Calculated properties

With r2SCAN, we obtain for wurtzite CdS (P63mc) a volume of 25.5 Å³/atom. When it is measured, the volume is 25.12 Å³/atom (diffraction).

With PBEsol, we obtain for ScNi4Cu (F-43m, cubic) a volume of 12.1 Å³/atom.

With WC, we obtain for BaAuZn2Si (I4mm, tetragonal) a density of states within about 0.2 eV of the Fermi level of 0.372 states/eV per atom.

Calculations on MgAuZn2Se4 (I-42m) with PBEsol yield a density of states within about 0.2 eV of the Fermi level of 0.581 states/eV per atom.

With PBEsol, we obtain for BaWSe4 (I41/amd, tetragonal) (-2% biaxial strain in the (001) plane) (remark: doubtful) a static permittivity of 10.7.

Calculations on discandium trisulfide (C2/m, monoclinic) (-1.5% uniaxial strain along [010]) with PBEsol yield a volume of 20.5 Å³/atom.

Calculations on dihafnium sulfide (P63/mmc, hexagonal) (+2.4% biaxial strain in the (10-10) plane, other dimensions held) with mBEEF yield a calculated band gap of 0.00 eV.

Calculations on YAgSeS (P3m1, trigonal) (1 + 1 superlattice) with LDA yield a hole mass (harmonic mean over directions) of 0.368 m_e.

Calculations on Sc2S2Te (Immm, orthorhombic) with mBJ yield a mean electron mass of 0.93 m_e.

With r²SCAN+rVV10, we obtain for Sc2ZrN3 (Immm) a calculated band gap of 0.00 eV.

With PET-OMAD-S (machine-learned potential), we obtain for La2In2TeSe3 (Pm, monoclinic) an energy of formation of -1.27 eV/atom.

Calculations on AlN (F-43m) with vdW-DF-cx yield a volume of 10.6 Å³/atom. Measurements on AlN (P63mc) find a volume of 10.43 Å³/atom (diffraction).

Calculations on InSbF6 (C2/m, monoclinic) with r2SCAN yield a calculated smallest direct gap of 3.982 eV.

Calculations on BaSr2CaSe4 (P2/m, monoclinic) with HSE06 yield a lattice constant a of 7.707 Å, a lattice constant b of 4.450 Å, a lattice constant c of 7.713 Å, a density of 4.450 g/cm³, a mean distance to the nearest neighbour of 3.119 Å and a β of the conventional cell of 109.4 °.

Calculations on Co2Al2Ge (P-3m1, trigonal) with SCAN yield a density of states within about 0.2 eV of the Fermi level of 0.598 states/eV per atom.

Calculations on V2MoSi (Ama2) with LDA (remark: doubtful: the average over energy may be far from the value at the Fermi level itself, and can even change the other way) yield a density of states within about 0.2 eV of the Fermi level of 0.747 states/eV per atom.